First-principles data

When Al₃P₂As in No. 156 is calculated with PET-OMat-S (machine-learned potential), the elastic constant C44 is 38.89 GPa. We ran PET-OMAD-S (machine-learned potential) on wurtzite AlSb and found that its formation energy is -0.11 eV per atom. In the lab, AlSb (F-43m) shows a formation enthalpy of -12.034 kcal/mol (298 K). We ran PBEsol+D3(BJ) on Ga₂AlAsSb₂(100) in No. 44 (8.6-Å-thick slab) (remark: doubtful: it includes the strain energy of another functional's geometry) and found that its surface energy is 0.86 J/m². We ran DFT (PBEsol) on ZrPtGe(110) in No. 216 (10.8-Å-thick slab) (remark: doubtful: the gap is so narrow that the bands may be crossed or inverted) and found that its calculated smallest direct gap is 0.215 eV. We ran DFT (PBE) on the (111) surface of bcc Fe in Im-3m (9.0 Å film) and found that its mean distance to the nearest neighbour is 2.406 Å, its distance between the film's outermost nuclei is 8.048 Å and its shortest distance between two atoms is 2.372 Å. When Zr₆P₂O in No. 12 is calculated with DFT-LDA, the density of states within about 0.4 eV of the Fermi level is 0.611 states/eV per atom. When the (11-20) surface of GaAlP2 in P3m1 (11.7 Å film) is calculated with DFT-LDA (remark: doubtful: it includes the strain energy of another functional's geometry), the surface energy is 0.94 J/m². When GaS in No. 58 is calculated with DFT (PBEsol), the mean electronic relative permittivity is 8.830 and the long-wavelength refractive index (mean over directions) is 2.972. As measured, GaS (P63/mmc) has a refractive index of 2.715 (at 633 nm). As measured, GaS (hexagonal, P63/mmc) has an electronic permittivity of 6.7 (in the basal plane). When a neutral antimony monovacancy in ordered In₀.₇₅Ga₀.₂₅Sb in No. 215 (pure-element reservoirs, 32-atom supercell) is calculated with DFT (PBEsol) (remark: doubtful: it includes the strain energy of another functional's geometry), the formation energy is 2.53 eV. We ran r2SCAN+SOC on the (001) surface of CoWP in Pnma (13.5 Å film) and found that its density of states within about 0.2 eV of the Fermi level is 0.624 states/eV per atom. When ordered SnS₀.₅Se₀.₅(112̄0) in No. 166 (4.1-Å-thick slab) is calculated with DFT (PBEsol), the mean distance to the nearest neighbour is 2.651 Å, the distance between the film's outermost nuclei is 2.077 Å and the shortest distance between two atoms is 2.618 Å. When neutral indium on the aluminum site (site 2 of 2) in ordered In₀.₅Al₁.₅O₃ in No. 148 (30-atom supercell) is calculated with HSE06@PBE, the calculated widest gap near the Fermi level is 5.107 eV and the calculated gap between filled and empty levels is 5.107 eV. We ran SevenNet-0 (machine-learned potential) on Pd₃IrCo₆ in No. 6 and found that its shear modulus (Hill average) is 61.26 GPa, its Young's modulus (Hill average) is 164.0 GPa, its highest zone-centre vibration of the computed cell is 271.4 cm⁻¹ and its energy of mixing from Ir2Co3 and Pd2Co3 in the R-3m structure is 14.40 meV/atom. We ran DFT-LDA on L10 FePt(110) in No. 123 (5.7-Å-thick slab) (remark: doubtful) and found that its spin polarisation near the Fermi level is -39.30 %. We ran DFT-LDA on the (110) surface of Sc2BC2 in I4/mmm (4.7 Å film) and found that its density of states within about 0.2 eV of the Fermi level is 0.496 states/eV per atom. We ran DFT-LDA on aluminum-site germanium in MnInAl in No. 69 (with 25% germanium) and found that its density of states within about 0.4 eV of the Fermi level is 0.684 states/eV per atom, its spin polarisation near the Fermi level is 4.94 %, its net spin moment of the cell is 5.352 μB and its largest spin moment on one atom is 1.456 μB. When Sc₂InN₃ in No. 164 is calculated with DFT (PBEsol), the formation energy is -1.33 eV per atom. We ran SevenNet-l3i5 (machine-learned potential) on L21 NbRu₂Al and found that its formation energy is -0.65 eV per atom. When a (010)-oriented slab of TaW (roughly 9 Å in thickness, corresponding to a {110} face of the cubic parent) is calculated with DFT (PBE), the work function is 4.76 eV. We ran revPBE on fcc NiH(110) (10.5-Å-thick slab) (remark: doubtful) and found that its density of states within about 0.2 eV of the Fermi level is 0.589 states/eV per atom. We ran PET-OMat-S (machine-learned potential) on beryllium-site silicon in antifluorite Be₂B in No. 225 (substituted fraction x = 1/32) and found that its substitution energy is -0.88 eV. We ran DFT-LDA on Nb₂VSi₆ in No. 21 and found that its density of states within about 0.4 eV of the Fermi level is 0.371 states/eV per atom. We ran DFT (PBE) on Zr₄TaC₅(110) in No. 139 (9.2-Å-thick slab) and found that its work function is 3.65 eV. We ran r2SCAN meta-GGA on L12 Fe₃Pd(111) in No. 221 (4.3-Å-thick slab) and found that its work function is 4.56 eV. We ran DFT (PBE) on PbCdF₄ in No. 166 and found that its lattice constant a is 4.084 Å and its lattice constant c is 19.68 Å. We ran DFT (PBEsol) on NbMnP(010) in No. 62 (5.4-Å-thick slab) and found that its mean distance to the nearest neighbour is 2.376 Å, its distance between the film's outermost nuclei is 3.758 Å and its shortest distance between two atoms is 2.303 Å. When silicon-site cerium (site 1 of 2) in alpha-Si₃N₄ in No. 159 (substituted fraction x = 1/12) is calculated with PBE0, the calculated widest gap near the Fermi level is 4.262 eV and the calculated gap between filled and empty levels is 4.262 eV. In the lab, undoped Si3N4 (P31c) shows an optical gap of 5.6 eV (powder, diffuse reflectance edge). When platinum-site palladium in RuPt in No. 123 (12.5% Pd doping, -1.6% biaxial strain in the (001) plane) is calculated with DFT (PBEsol), the density of states within about 0.4 eV of the Fermi level is 1.286 states/eV per atom. We ran DFT (PBE) on germanium-site aluminum in ordered Ge₀.₅Si₀.₅O₂ in No. 20 (substituted fraction x = 1/4) and found that its net spin moment of the cell is 0.999 μB and its largest spin moment on one atom is 0.101 μB. We ran DFT-LDA on an atomically thin sheet of WSSe in No. 164 (number of layers: 4) and found that its electron affinity is 3.88 eV. We ran PBE0 on neutral selenium on the molybdenum site (next to 6 S) in MoSSe in No. 187 (24-atom supercell) and found that its calculated gap between filled and empty levels is 1.243 eV. We ran DFT (PBE) on Ni(111) in No. 225 (12.2-Å-thick slab) and found that its work function is 5.03 eV. In experiments on it, the work function is 5.22 eV (fcc, single crystal, (111) face, thermionic emission).